* chalcopyrite lithium indium telluride (I-42d): r²SCAN+rVV10 volume per atom 32.7 Å3/atom
* RuBe (Cmcm): DFT-r2SCAN volume per atom 10.5 Å3/atom
* β-mercuric chromate: r²SCAN+rVV10 volume per atom 14.6 Å3/atom
* MgZnGe (P4/nmm): r²SCAN+rVV10 volume per atom 17.8 Å3/atom
* YNi$_{2}$RhPt$_{2}$ (Cmmm): DFT-r2SCAN volume per atom 15.9 Å3/atom
* magnesium thioaluminate (C2/m): r²SCAN+rVV10 volume per atom 18.0 Å3/atom [measured: MgAl2S4 (Pnma): volume 19.10 Å³/atom (diffraction)]
* Ca$_{2}$BCN (Cm): DFT-r2SCAN volume per atom 14.4 Å3/atom
* LaBiNb2O8 (C2): DFT-r2SCAN volume per atom 13.5 Å3/atom